First-principles data

* (11-20) Hg3CdTe4 surface in R3m, thickness t = 9.2 Å: DFT (LDA) (remark: doubtful: the cells may differ in a second way, such as a distortion that only some of them made, so their differences needn't come from the stated change) ionization potential (IP) 5.23 eV
* Hg2GePbP4 in I-4: DFT-HSE06 volume per atom 24.4 A^3/atom
* AlTa2, (101) slab, approx. thickness 10 Å, B instead of the outermost Al: DFT-HSE06 calculated bandgap energy 0.00 eV
* Ca2SnO4 in Pbam, As substituting for O (4-fold site), 1 in 16: SOGGA11 total spin magnetic moment of the cell 1 μB, largest atomic spin magnetic moment 0.294 μB
* Rh4ZrLa2Sb3 in P-4m2, neutral antisite zirconium on the rhodium sublattice (site 3 of 3), 30 atoms per supercell, pure elements as reference: DFT-HSE06 (remark: doubtful: it includes the strain energy of another functional's geometry) E_form 3.76 eV
* RbAgI2 in I-4m2, Br substituting for I, 1 in 18: DD-RSH-CAM calculated width of the largest electronic gap close to E_F 4.501 eV, calculated highest occupied to lowest unoccupied eigenvalue gap 4.501 eV
* AuVTi2 in P42/mmc: DFT-r2SCAN length of lattice vector a 5.003 Å, unit-cell edge length c 4.983 Å
* Al2GdSi2 in P-3m1: DFT-r2SCAN density of states within about 0.4 eV of the Fermi energy 0.318 states/eV per atom, spin polarisation near the Fermi level 0.44 %, largest atomic spin magnetic moment 6.846 μB
* CsCdBr3 in P63/mmc, neutral Cd interstitial, 30-atom cell: DFT-HSE06 calculated width of the largest electronic gap close to E_F 2.852 eV, calculated highest occupied to lowest unoccupied eigenvalue gap 2.852 eV; vs observed: undoped CsCdBr3 (P63/mmc): optical gap 4.1 eV (experimental value quoted from earlier work)
* La4Sn3 in I-43d, neutral C interstitial, 28-atom cell, Sn-rich: r2SCAN+SOC (remark: doubtful: it includes the strain energy of another functional's geometry) E_form 1.63 eV
* BaS in F-43m: DFT-HSE06 volume per atom 43.2 A^3/atom; vs observed: BaS (Fm-3m): volume 32.58 Å³/atom (diffraction)
* TaNb3W5 in Imm2: PET-OMat-S (machine-learned potential) volume per atom 17.0 A^3/atom
* (110) Pd2B surface in Pnnm, thickness t = 10.4 Å: DFT-r2SCAN work function φ 4.37 eV
* NaNpCO5 in Pmn21: DFT-HSE06 (remark: doubtful) calculated width of the largest electronic gap close to E_F 3.952 eV
* In2MgGeO6 in R3, neutral vacant indium site (site 2 of 2), 40 atoms per supercell, pure elements as reference: DFT-r2SCAN E_form 9.29 eV
* Co2Ge in P4/nmm: DFT-r2SCAN density of states within about 0.4 eV of the Fermi energy 0.785 states/eV per atom, spin polarisation near the Fermi level -55.35 %, largest atomic spin magnetic moment 1.324 μB
* monoclinic As2Se3 in P21/c, Bi substituting for Se (site 2 of 3), 1 in 24: TM total spin magnetic moment of the cell 1 μB, largest atomic spin magnetic moment 0.349 μB
* (001) CuCd2P2O8 surface in P-1, thickness t = 19.5 Å: r2SCAN+D3(BJ)-ATM surface energy γ 0.56 J/m²
* Fe4NiAl5 in P4/mmm, Ag substituting for Ni, 1 in 4: DFT-PBEsol density of states within about 0.4 eV of the Fermi energy 0.916 states/eV per atom, spin polarisation near the Fermi level -44.07 %, largest atomic spin magnetic moment 1.198 μB
* AlGaInN3 in Cc, mercury dopant on an indium site, site fraction 1/6: DFT-r2SCAN total spin magnetic moment of the cell 1 μB, largest atomic spin magnetic moment 0.478 μB
* La14YAl in P4/mmm, neutral La vacancy (site 3 of 5), 32-atom cell, from the pure elements: rev-vdW-DF2 (remark: doubtful: it includes the strain energy of another functional's geometry) E_form 1.49 eV
* inverse trirutile WCr2O6 in P42/mnm, neutral vacant chromium site, 36 atoms per supercell, pure elements as reference: DFT-PBEsol (remark: not the ground state) E_form 3.64 eV
* Rh2ZnB in P21/m, neutral B vacancy, 32-atom cell, from the pure elements: DFT-HSE06 (remark: doubtful: it includes the strain energy of another functional's geometry) E_form 2.18 eV
* Al3CuAgPt in Pmm2, manganese dopant on a copper site, site fraction 1/4: DFT-r2SCAN density of states within about 0.4 eV of the Fermi energy 0.411 states/eV per atom, spin polarisation near the Fermi level -8.31 %, total spin magnetic moment of the cell 3.204 μB, largest atomic spin magnetic moment 3.614 μB
* InZr3N2 in P63/mmc, phosphorus dopant on a nitrogen site, site fraction 1/12: DFT-PBEsol density of states within about 0.4 eV of the Fermi energy 0.455 states/eV per atom
* Al2Ni2Co, (001) slab, thickness: approx. 7 Å, indexing: ordered cell, substitution: Ag for outermost Ni: TASK magnetization M 0.07 μB per atom
* (100) RbHS surface in Cmcm, thickness t = 9.8 Å: DFT-HSE06 calculated bandgap energy 4.00 eV
* ZnBeS2 in I-42d, copper dopant on a zinc site, site fraction 1/8: DFT-r2SCAN substitution energy E_sub 1.95 eV
* Pd9ZrLa2 in P4/mmm, neutral vacant lanthanum site, supercell size: 24 atoms: DFT-r2SCAN density of states within about 0.4 eV of the Fermi energy 0.451 states/eV per atom
* Ir5VNb2 in Amm2: PET-OMat-S (machine-learned potential) formation energy -0.54 eV/atom
* (110) AlZnIr2 surface in Fm-3m, thickness t = 10.6 Å: HISS+SOC work function φ 4.94 eV
* Rh3Y7 in P63mc, neutral vacant yttrium site (site 2 of 3), supercell size: 40 atoms: DFT-PBEsol density of states within about 0.4 eV of the Fermi energy 0.978 states/eV per atom